With DFT (PBEsol), we obtain for ordered Cs0.25Rb0.5K0.25H (space group P4/mmm) a hole eff. mass (directional harmonic avg.) of 0.692 mₑ, a polycrystalline shear modulus in the Voigt-Reuss-Hill approximation of 8.76 GPa, a VRH Young's modulus of 21.17 GPa, a max. Γ phonon freq. (computed cell) of 630.6 cm^-1, a polycrystalline Poisson's ratio ν (Hill average) of 0.209 and an aggregate compressional wave velocity V_P of 2.965 km s⁻¹.
Calculations on NiCuAg3 (space group Cm) (under 16 GPa) with r2SCAN meta-GGA yield a theoretical band-gap energy of 0.00 eV.
With DFT (PBEsol), we obtain for HfZrO (space group P3m1) an elastic-constant Debye temperature T_D of 413.9 K.
With HSE06 hybrid DFT, we obtain for RhCuAl4 (space group P4/mcc) a lowest ω_opt(Γ) (< 0 if imaginary) of 84.11 cm^-1.
Calculations on HfTaW2Mo4 (space group P4/mmm) with PET-MAD-S 1.6 (machine-learned potential) yield a polycrystalline shear modulus in the Voigt-Reuss-Hill approximation of 91.71 GPa, a VRH Young's modulus of 237.6 GPa, an elastic stiffness c11 of 313.1 GPa, an elastic stiffness c12 of 145.8 GPa, an elastic stiffness c13 of 122.8 GPa and an elastic stiffness c33 of 331.1 GPa.
Calculations on ZnGePAs (space group R3m) with DFT (PBEsol) yield a near-Fermi-level density of states (DOS, window half-width ≈ 0.2 eV) of 0.081 states/eV per atom, a polycrystalline shear modulus in the Voigt-Reuss-Hill approximation of 36.88 GPa, a VRH Young's modulus of 94.21 GPa, an elastic stiffness c11 of 132.1 GPa, an elastic stiffness c12 of 58.48 GPa and an elastic stiffness c13 of 30.67 GPa.
Calculations on ScRbO2 (space group P63/mmc) with DD-r²SCANH yield a theoretical lowest direct band-gap energy E_dir of 3.842 eV.
Calculations on Ca3Zn2P4 (space group C2/m) with r2SCAN meta-GGA yield a heat of formation of -1.02 eV per atom.
Calculations on Be2CuInTe4 (space group I-42m) with r2SCAN meta-GGA yield an effective mass of electrons of 0.34 mₑ.
Calculations on AuCdCuZn (space group F-43m) with HSE06 hybrid DFT yield a near-Fermi-level density of states (DOS, window half-width ≈ 0.2 eV) of 0.212 states/eV per atom and a mean Fermi velocity ⟨v_F⟩ of 16.11 10⁵ m/s.
Calculations on Mg2ScCu (space group P4mm) with r2SCAN meta-GGA yield an electron-phonon resistivity at 300 K of 11.0 μΩ·cm.
With DFT (PBEsol), we obtain for CuAl2-type In2Cu (space group I4/mcm) a near-Fermi-level density of states (DOS, window half-width ≈ 0.2 eV) of 0.367 states/eV per atom.
Calculations on ordered In0.25Al0.75P0.75As0.25 (space group Pmm2) with DFT-LDA yield a mean atomic volume of 21.7 A^3/atom.
With r²SCAN+D4, we obtain for Cs4AuBr3 (space group Cmmm) a one-third of the trace of the high-frequency dielectric tensor of 2.715 and a n_avg (long-wavelength limit, mean over directions) of 1.648.
As measured, GaS (P63/mmc) has a thermal conductivity of 10 W/(m K) (single crystal, in the basal plane, 295 K, steady-state heat flow). Calculations on GaS (space group R-3m) with r²SCAN+rVV10 yield a lowest ω_opt(Γ) (< 0 if imaginary) of 83.90 cm^-1, an average lattice thermal conductivity at 300 K of 23.04 W m⁻¹ K⁻¹, a κ_L perpendicular to c at 300 K of 33.36 W m⁻¹ K⁻¹, a lattice contribution to the c-axis thermal conductivity at 300 K of 2.398 W m⁻¹ K⁻¹ and an isotropic average of the lattice thermal conductivity tensor at 300 K in the absence of isotopic disorder of 24.30 W m⁻¹ K⁻¹.
With r2SCAN meta-GGA, we obtain for RuNi2Cu (space group P-6m2) a near-Fermi-level density of states (DOS, window half-width ≈ 0.2 eV) of 1.005 states/eV per atom, a mean Fermi velocity ⟨v_F⟩ of 3.421 10⁵ m/s, a Drude plasma energy ħω_p averaged over directions of 6.131 eV, an unscreened plasma energy in the basal plane of 6.229 eV, an intraband plasma frequency ω_p (E ∥ c) of 5.930 eV and a mean ρ_0 × λ over crystal directions of 6.474 10⁻¹⁶ Ω m².
Calculations on Ta2NiAl3 (space group R-3m) with DFT-LDA yield a heat of formation of -0.47 eV per atom.
With DFT (PBEsol), we obtain for Ca3Mg3Zn2 (space group P-62m) a lowest ω_opt(Γ) (< 0 if imaginary) of 84.93 cm^-1.
With DFT (PBEsol), we obtain for MgCo3Al2 (space group P4/mmm) a mean atomic volume of 11.9 A^3/atom.
Calculations on PbSi4C5 (space group R3m) with r2SCAN meta-GGA yield a mean atomic volume of 11.8 A^3/atom.
With DFT (PBEsol), we obtain for MnHfN2 (space group P3m1) (remark: without LO-TO splitting) a maximum zone-center phonon frequency (no LO-TO splitting) of 713 cm^-1.
With HSE06 hybrid DFT, we obtain for TlSe-type In0.5Ga0.5Te (+2% (110) biaxial strain) a theoretical lowest direct band-gap energy E_dir of 0.326 eV, a strain energy of 3.823 meV atom⁻¹ and a ⟨σ_∥⟩ (tension positive) of 1.011 GPa.
With r2SCAN meta-GGA, we obtain for HfZrNbN3 (space group P-6m2) a heat of formation of -1.66 eV per atom.
Calculations on RbK2H2F (space group I4/mmm) (+0.75% (001) biaxial strain) with DFT (PBEsol) yield a strain energy of 0.348 meV atom⁻¹ and a ⟨σ_∥⟩ (tension positive) of 0.333 GPa.
With DFT (PBEsol), we obtain for ZrV2C2 (space group R-3m) (remark: without LO-TO splitting) a maximum zone-center phonon frequency (no LO-TO splitting) of 617 cm^-1.
With DFT (PBEsol), we obtain for In3Ga2AlP6 (space group C222) a heat of formation of -0.32 eV per atom.
Calculations on Lu2Sc2S3O4 (space group Amm2) with B1WC (remark: doubtful: it includes the strain energy of another functional's geometry) yield a ΔE_mix vs. Amm2 Lu4S3O4 and Amm2 Sc4S3O4 of -2.472 meV atom⁻¹.
With DFT-LDA, we obtain for LaBiAl2O6 (space group I4mm) (remark: doubtful: it includes the strain energy of another functional's geometry) a ΔE_mix vs. P4mm BiAlO3 and P4mm LaAlO3 of 2.715 meV atom⁻¹.
Calculations on PtRhB2 (space group I-4m2) (under 4.5 GPa) with HSE06 hybrid DFT yield a theoretical band-gap energy of 0.00 eV.
Calculations on LiAgTe (space group Cmme) with PBEsol+D3(BJ)+SOC yield a theoretical band-gap energy of 1.62 eV.
As measured, FePd3 (Cu3Au type (L1_2), Pm-3m) has a saturation moment per atom of 0.975 μB. With WC, we obtain for FePd3 (space group R-3m) a total magnetic moment per atom of 1.05 μ_B/atom.
Calculations on YAgSe2 (space group P2/m) (on the lattice of YAgS2) with r2SCAN meta-GGA yield a theoretical band-gap energy of 1.48 eV.